{"compound": "Pb2HfTiO6", "space_group": "Fm-3m", "method": "DFT-PBEsol", "calculated Eg (direct) [eV]": 2.466}
{"compound": "M-YNbO4", "system": "+2.25% uniaxial strain along [001]", "method": "HSE06@PBE", "calculated Eg (direct) [eV]": 5.786, "measured": "unstrained YNbO4 (C2/c): optical gap 4.1 eV (absorbance spectrum)"}
{"compound": "RuNi", "space_group": "P4/mmm", "system": "+1.5% uniaxial strain along [100]", "method": "DFT-PBEsol", "unit-cell parameter c [Å]": 3.601, "crystal density [g cm⁻³]": 11.09, "⟨dNN⟩ [Å]": 2.555, "shortest Ni–neighbor distance in the first coordination shell [Å]": 2.555, "largest Ni–ligand distance in the first coordination shell [Å]": 2.600, "average strain perpendicular to the loading direction [%]": -0.536}
{"compound": "In4AlGaPAs5", "space_group": "Cm", "method": "DFT (LDA)", "calculated bandgap energy [eV]": 0.0}
{"compound": "cubic CsPbF3", "space_group": "Pm-3m", "system": "-0.5% uniaxial strain along [111]", "method": "HSE06@PBE", "calculated bandgap energy [eV]": 3.3}
{"compound": "InSc2Al3N6", "space_group": "Amm2", "method": "DFT-r2SCAN", "V/N [A^3/atom]": 10}
{"compound": "LiLa4VO8", "space_group": "Cmmm", "method": "PBE+U", "maximum spin magnetic moment on a single atom [μB]": 1.790}
{"compound": "ScTaPd6", "space_group": "P4/mmm", "system": "-1.5% uniaxial strain along [110]", "method": "DFT-PBEsol", "average strain perpendicular to the loading direction [%]": 0.421}
{"compound": "Ba2ZrTiO6", "space_group": "Amm2", "method": "MS2", "calculated bandgap energy [eV]": 3.1, "measured": "Ba2ZrTiO6 (alloy, Pm-3m): band gap 3.3 eV (diffuse reflectance)"}
{"compound": "WMoTe4", "system": "2D sheet", "method": "HSE06@PBE", "calculated bandgap energy [eV]": 1.6}
{"compound": "LiAgFeTe2", "space_group": "C2/m", "system": "at 6 GPa", "method": "RPBE", "remark": "not the ground state", "magnetic moment per atom [μB/atom]": 0.6}
{"compound": "NaFeNb2O6", "space_group": "P4/mmm", "system": "at 10 GPa", "method": "DFT-r2SCAN", "remark": "doubtful: the cells may be in different spin or electronic states, so their differences needn't come from the stated change", "magnetic moment per atom [μB/atom]": 0.3}